Computed values

1. hexagonal BaLiSb [P6_3/mmc]: r2SCAN meta-GGA rigidity modulus 25 GPa, Young's modulus of elasticity 60 GPa
2. monoclinic Nd2O4 [C2/m]: r2SCAN meta-GGA average volume per atom 14.6 A^3/atom
3. monoclinic AsLaO3 [P2_1/m]: r2SCAN meta-GGA r2SCAN high-frequency relative permittivity 4.59
4. BaSm2FeS5 [I4/mcm]: r2SCAN meta-GGA ρ_calc 5.30 g/cm3, energy above the convex hull of competing phases 30 meV per atom
5. tetragonal Ga4Sb2SeSn(211) slab [I-42m]: r2SCAN meta-GGA surface energy 0.54 J m⁻²
6. monoclinic LiNpO4 [P2_1/c]: r2SCAN meta-GGA magnetic moment per atom 0.00 μB/atom
7. hexagonal Hf2Sn(11-20) slab [P6_3/mmc]: r2SCAN meta-GGA (remark: on (11−20), next to Hf) r2SCAN H2O* dissociation barrier 0.30 eV, H2O dissociation TS energy (r2SCAN) -0.534 eV, r²SCAN co-adsorption energy of adjacent H2O fragments -2.65 eV
8. tetragonal PbTi4(001) slab [I4/m]: r2SCAN meta-GGA surface energy 1.65 J m⁻²
9. tetragonal AlRe [P4/nmm]: r2SCAN meta-GGA magnetic moment per atom 0.00 μB/atom
10. tetragonal BSbSi2(100) slab [I-42d]: r2SCAN meta-GGA surface energy 1.05 J m⁻²
11. orthorhombic InSe5Sr2Tm [Cmc2_1], interstitial copper (Cu_i): r2SCAN+rVV10 (remark: 4f moments left out) Cu binding energy (one added atom) -1.76 eV, partial atomic volume of a single added Cu atom 15.7 Å³, change in the cell's net magnetic moment due to a single copper interstitial 0.00 Bohr magnetons
12. rhombohedral ordered ZnSe0.8S0.2 [R3m]: r2SCAN+rVV10 ΔE_f -0.85 eV atom⁻¹
13. orthorhombic Si3Ta2V3 [Ibam]: r2SCAN meta-GGA magnetic moment per atom 0.00 μB/atom
14. tetragonal BaCo2Ge2 [I4/mmm]: r2SCAN meta-GGA bulk elastic modulus 58 GPa
15. wolframite-type InO4V(110) slab [P2/c]: r2SCAN meta-GGA surface energy 0.94 J m⁻²
16. cubic Be26CdSe27 [F-43m], no spin: r2SCAN meta-GGA ρ_calc 4.32 g/cm3, cohesive energy per atom 4.03 eV atom⁻¹
17. orthorhombic ordered Rb0.5Li0.5Cl [Cmcm], interstitial hydrogen (H_i): r2SCAN, against HSE06's band edges donor transition level below the conduction band minimum 2.56 eV, ionisation energy of the defect's deepest level with respect to the closer band edge 2.56 eV, acceptor level position above E_v 3.99 eV, formation energy of interstitial H⁺ with the Fermi level at the valence band maximum -1.11 eV
18. hexagonal Cs2Ge3O9Zr [P6_3/m], neutral missing oxygen atom (v_O): r2SCAN meta-GGA vacancy-induced change in total magnetic moment 0.00 Bohr magnetons
19. half-Heusler CuMgSb(100) slab: r2SCAN meta-GGA surface energy 0.89 J m⁻²
20. rhombohedral Co6YZr [R3m], neutral missing yttrium atom (v_Y), Y-rich: r2SCAN meta-GGA defect formation energy 1.46 eV
21. orthorhombic Ag4BaGa2(010) slab [Cmmm]: r2SCAN meta-GGA surface energy 0.85 J m⁻²
22. monoclinic BiLaO6Sr2 [P2_1/c]: HSE06 hybrid DFT theoretical lowest direct bandgap 3.93 eV
23. TaNbS4 [Pmmn]: r2SCAN+D4 ρ_calc 5.62 g/cm3, energy above the convex hull of competing phases -6 meV per atom
24. orthorhombic GaO4Sb [Cmmm]: DFT (PBEsol) magnetic moment per atom 0.00 μB/atom
25. monoclinic AsS2Sb2 [C2/m], interstitial cesium (Cs_i): r2SCAN+rVV10, against HSE06's band edges donor transition level below the conduction band minimum 0.03 eV, acceptor level position above E_v 0.61 eV, ionisation energy of the defect's deepest level with respect to the closer band edge 0.03 eV
26. orthorhombic BaCu3Ga2(110) slab [Cmcm]: RPBE nitrogen adsorption energy calculated with the RPBE functional 0.45 eV
27. IrTeI [Pmmn]: r2SCAN+rVV10 ρ_calc 8.66 g/cm3, cohesive energy per atom 4.07 eV atom⁻¹, density of states at the Fermi level 0.129 per eV per atom
28. hexagonal Pt3SmZn2 [P6/mmm], neutral missing platinum atom (v_Pt): r2SCAN with the RPA's correction formation energy of a neutral Pt vacancy including the random phase approximation correction 2.17 eV
29. tetragonal Br40Hg7PbTl24 [I-4m2]: HSEsol ΔE_f -0.78 eV atom⁻¹
30. tetragonal CsMn2P2 [I4/mmm]: r2SCAN meta-GGA (remark: another defect is cheaper) energy cost of the most favourable interchange of two atoms of different species 5.03 eV
31. cubic IrZn [Pm-3m]: r2SCAN meta-GGA ρ_calc 15.81 g/cm3, cohesive energy per atom 4.47 eV atom⁻¹, density of states at the Fermi level 0.788 per eV per atom
32. wurtz-stannite CdGeLi2O4: r2SCAN+rVV10 average volume per atom 11.4 A^3/atom; vs lab value: volume = 11.65 Å³/atom (diffraction)